Experimentally, CuO (C2/c) has a volume of 10.13 Å³/atom (diffraction).
Q: What does GGA-PBEsol give for tetragonal CuO [P4_2/mmc, #131]?
A: The volume per atom is 10.8 Å³/atom.

Q: What does GGA-PBE give for Lu substituting for Zr in CaZrO3 [P3m1] (under +2% of biaxial strain in the (0001) plane (on the ordered crystal's own axes), 1 in 6) (remark: doubtful: it includes the strain energy of another functional's geometry)?
A: The ΔE_sub is 2.17 eV.